First-principles data

Calculations on ZnCdTe2 (R3m) with hybrid DFT (HSE06) yield a theoretical band gap of 1.5 eV. With DFT (PBEsol), we obtain for Co4 Nb3 Ti1 (P4/mmm, tetragonal) (+2% biaxial strain in the (001) plane) a theoretical band gap of 0.0 eV. With DFT (PBE), we obtain for Ni8GeSi3 (Pm) (-3.6% uniaxial strain along [001]) a theoretical band gap of 0.0 eV. With DFT (PBE), we obtain for P1 W1 (P63mc, hexagonal) a theoretical band gap of 0.0 eV. In the lab, P1 W1 (B31, Pnma) shows a band gap of 0 eV (a metal, no gap). Calculations on Ga1 O6 Sc3 (R3, rhombohedral) (+3% biaxial strain in the (11-20) plane) with DFT (PBEsol) yield a theoretical band gap of 4.0 eV. Calculations on Lu4 O1 S5 (Cm, monoclinic) with HSE06@PBE yield a theoretical band gap of 2.9 eV. With DFT (PBE), we obtain for Al1 Ga1 Sb2 (C2/m, monoclinic) a theoretical band gap of 0.0 eV. Calculations on chalcopyrite BeGeP2 (+1.5% uniaxial strain along [001]) with HSE06@PBE yield a theoretical band gap of 1.5 eV. With DFT (PBEsol), we obtain for O8 Ru1 V3 (Cmmm, orthorhombic) (-1.5% uniaxial strain along [001], other dimensions held) a theoretical band gap of 0.0 eV. Calculations on Bi2 Ni3 Sn2 (C2/m, monoclinic) (-3% biaxial strain in the (010) plane) with DFT (PBE) yield a theoretical band gap of 0.0 eV. With HSE06@PBE, we obtain for Ga1 In3 O6 (R3, rhombohedral) (+1% biaxial strain in the (0001) plane) a theoretical band gap of 2.8 eV. Calculations on As1 Ga2 P1 (P3m1, trigonal) with PBE0 yield a theoretical band gap of 2.3 eV. In experiments on As1 Ga2 P1 (alloy, F-43m), the band gap is 2.0 eV (300 K). Calculations on Al1 Ce1 Sn1 (I41md, tetragonal) (-1.6% biaxial strain in the (001) plane) with DFT (PBEsol) yield a theoretical band gap of 0.0 eV. With HSE06@PBE, we obtain for α-LiFeO2-type LiInO2 (+2.4% biaxial strain in the (100) plane) a theoretical band gap of 3.1 eV. In experiments on unstrained LiInO2 (tetragonal, I41/amd), the band gap is 4.0 eV (powder, UV-vis diffuse reflectance). Calculations on Al1 O3 Sc1 (R3m, rhombohedral) with hybrid DFT (HSE06) yield a theoretical band gap of 6.0 eV. With HSE06@PBE, we obtain for Mg1 Se2 Zn1 (R3m, rhombohedral) (+3% uniaxial strain along [0001], other dimensions held) a theoretical band gap of 2.5 eV. With HSE06@PBE, we obtain for Li2 Nb1 O6 Ta1 (R3, rhombohedral) (+3.38% shear strain between [11-20] and [0001]) a theoretical band gap of 5.4 eV. With HSE03, we obtain for Ca1 Co2 O12 Si4 (C2, monoclinic) a theoretical band gap of 2.5 eV. With DFT (r2SCAN), we obtain for As1 Ba1 Cd2 P1 (P4mm, tetragonal) a theoretical band gap of 0.7 eV. With PBE0@PBE, we obtain for a two-dimensional crystal of Bi1 Ge2 Sb3 Te8 a theoretical band gap of 1.3 eV. Calculations on rhombohedral BaTiO3 (+3% biaxial strain in the (0001) plane, other dimensions held) with DFT (LDA) yield a theoretical band gap of 2.7 eV. In experiments on unstrained BaTiO3 (P4mm), the band gap is 3.4 eV. Calculations on S3 Sb4 Te3 (C2/m, monoclinic) (at 3 GPa) with r²SCAN+D3(BJ) yield a theoretical band gap of 0.0 eV. Calculations on HfNb4C5 (R-3m) (+2.4% biaxial strain in the (0001) plane, other dimensions held) with DFT (PBE) yield a theoretical band gap of 0.0 eV. Calculations on Ge1 Si1 (Fm-3m, cubic) (on the lattice of SiSn) with DFT (PBEsol) yield a theoretical band gap of 0.0 eV. As measured, Si0.5Ge0.5 (alloy, amorphous) has an optical gap of 1.45 eV (film, hydrogenated a-Si,Ge:H, about 50 at.% Ge, glow discharge, Tauc plot).